DFT results

formula; space group; case; measured; functional; remark; result
trigonal Te; P3121; at 1.5 GPa; Te (P3221) at ambient pressure: highest zone-centre phonon 141 cm⁻¹ (Raman at room temperature); PBE+D3(BJ); without LO-TO splitting; highest Γ-point phonon frequency 128 1/cm
In2Ga3Sb5; R3m; -; Ga0.6In0.4Sb (alloy, F-43m): band gap 0.4 eV (polycrystal, 300 K, electrical and optical); optB88-vdW; -; calculated band gap Eg 0.00 eV
BaCaCu₂Si₂; Pmm2; -; -; RPBE; -; mean density of states in a window of roughly ±0.2 eV centred on EF 0.631 states/eV per atom
AgGaAsCl; I2₁2₁2₁; -; -; PBE; without LO-TO splitting; highest Γ-point phonon frequency 284 1/cm
Cu₂GaAlSe₄; I4̄; +1.5% uniaxial deformation along [100]; -; PBEsol; -; conduction-band effective mass 0.07 mₑ
WSiO₄; I4₁md; -; -; PBEsol; -; atomic volume 9.4 A^3/atom
Hf₃SnSe₈; P3̄m1; +1.6% (0001) biaxial strain; -; LDA; -; calculated band gap Eg 0.00 eV
Cd₄SSe₂Te; Pm; -; -; Stillinger-Weber (force field); -; atomic volume 28.4 A^3/atom
ScAl₃N₄; Cm; at the lattice parameters of GaAl₃N₄; -; SCAN; -; calculated band gap Eg 4.51 eV
Li₃SbNi₂O₆; C2/c; -; Li3SbNi2O6 (C2/m): volume 9.40 Å³/atom (298 K, diffraction); PET-OMat-S (machine-learned potential); -; atomic volume 9.9 A^3/atom
Mg₆CdZnO₈; C2/m; -; -; PBE+D3(BJ); -; calculated band gap Eg 2.59 eV
MnFeAs; P4/nmm; +3% uniaxial deformation along [110]; unstrained MnFeAs (P4/nmm): volume 14.00 Å³/atom (diffraction); PET-OMat-S (machine-learned potential); -; atomic volume 13.9 A^3/atom
Fe₄AuC₂P; I4/mcm; -; -; PBE; -; atomic volume 10.8 A^3/atom
Ta₃Al₃C₅; P6₃/mmc; -; -; MACE-MPA-0 (machine-learned potential); -; atomic volume 11.3 A^3/atom
CuIn₃As₂Se₂; P4̄m2; uniaxial ε_[110] = +3%, ε⊥ = 0; -; PBEsol; -; strain energy 5.055 meV/atom
HfTiC₂; P4/mmm; -; -; PBE; -; "bulk resistivity × MFP, basal plane 26.16 10⁻¹⁶ Ω m²; bulk resistivity × MFP, c direction 23.60 10⁻¹⁶ Ω m²; Poisson's ratio νH in the Hill approximation 0.206; polycrystalline longitudinal elastic wave velocity vl 7.261 km/s; aggregate shear-wave velocity VS 4.420 km/s; Debye temperature from elastic constants 643.5 K"
HfZr₂TiO₈; P4̄2m; P = 2.5 GPa; -; r2SCAN0; -; calculated lowest direct band-gap energy E_dir 6.249 eV
zinc-blende GaSb; F-43m; -; shear modulus 34.2 GPa (isotropic average of measured elastic constants), Young's modulus 88 GPa (zincblende, isotropic polycrystal average), C11 88.34 GPa (single crystal, 300 K), C12 40.23 GPa (single crystal, 300 K), C44 43.16 GPa (single crystal, 298 K), Poisson's ratio 0.3 (sphalerite); LDA; -; "Hill-averaged shear modulus GH 33.37 GPa; Young's modulus E in the Hill approximation 83.45 GPa; elastic stiffness coefficient c11 86.88 GPa; elastic stiffness coefficient c12 40.12 GPa; elastic stiffness coefficient c44 42.35 GPa; Poisson's ratio νH in the Hill approximation 0.250"
La2YSc3O9; P4/mmm; -; -; PBE; -; conduction-band effective mass 0.79 mₑ
LaIr₃GeSi; P6/mmm; -; -; RPBE; doubtful: it includes the strain energy of another functional's geometry; energy per atom referenced to the P6̄m2 atomic arrangement -14.96 meV/atom
Ca₆PAsCl₆; P4/mmm; -; -; LDA; doubtful: it includes the strain energy of another functional's geometry; E_f -2.17 eV atom⁻¹
CeB₆; Pm3̄m; -; -; LDA; -; net magnetization 0.09 μB per atom
WCrO₄; P4̄2₁m; +3% (110) biaxial strain; -; PBEsol; -; "mean density of states in a window of roughly ±0.4 eV centred on EF 0.205 states/eV per atom; maximum local spin moment 1.597 μB; strain energy 30.03 meV/atom; mean in-plane stress σ∥ (positive = tensile) 15.12 GPa"
InGa3AlP5; R3m; -; -; PET-OMat-S (machine-learned potential); -; "Hill-averaged shear modulus GH 43.55 GPa; Young's modulus E in the Hill approximation 108.9 GPa; Poisson's ratio νH in the Hill approximation 0.250; empirical-model Hv 6.576 GPa; polycrystalline longitudinal elastic wave velocity vl 5.841 km/s; aggregate shear-wave velocity VS 3.372 km/s"